First-principles data

Within DFT (PBEsol), NiCd3 in Pm-3m is found to have a unit cell dimension a of 4.095 Å, a crystal density of 9.575 g/cm³ and a nearest-neighbor distance averaged over all atoms of 2.896 Å.
KLaZr2O6 in Amm2 was studied in MACE-MPA-0 (machine-learned potential) (remark: without LO-TO splitting), where its highest optical phonon frequency at Γ equals 753 1/cm.
TiCo4Al3 in I4/mmm was studied in r²SCAN+rVV10, where its electronic density of states near the Fermi level (within about 0.2 eV) equals 0.479 states/eV per atom, its spin polarization around the Fermi energy equals 66.48 % and its highest spin magnetic moment among all atomic sites equals 0.526 Bohr magnetons.
Within DFT (r2SCAN), TiNb3Pd12 in P-3m1 (on the lattice of Zr3TiPd12) is found to have a nearest-neighbor distance averaged over all atoms of 2.795 Å and a mean bond length between the Nb site and its 12 nearest neighbours of 2.810 Å.
Within DFT (r2SCAN), trigonal Co<sub>5</sub>Ir<sub>2</sub>Pt<sub>3</sub> in No. 156 (+2.25% biaxial strain in the (0001) plane, other dimensions held) (remark: doubtful) is found to have an E<sub>strained</sub> − E<sub>unstrained</sub> of 23.24 meV atom⁻¹.
orthorhombic CuNaSe in No. 67 (-2% biaxial strain in the (001) plane) was studied in AM05, where its cell volume per atom equals 25 Å³ per atom. Measurements on unstrained CuNaSe (P4/nmm) find a volume of 19.11 Å³/atom (diffraction).
Within PET-OMat-S (machine-learned potential), trigonal Hg<sub>5</sub>MgSeTe<sub>5</sub> in No. 156 is found to have a c<sub>44</sub> of 12.32 GPa, a Poisson's ratio (Hill) of 0.307, a longitudinal acoustic velocity (polycrystalline average) of 2.748 km s⁻¹, a polycrystalline shear wave velocity of 1.449 km s⁻¹ and a Debye temperature Θ<sub>D</sub> from the average sound velocity of 147.1 K.
Zn3Ga2Se6 in R3 was studied in DFT (PBEsol), where its hole effective mass (harmonic mean over directions) equals 0.698 m₀.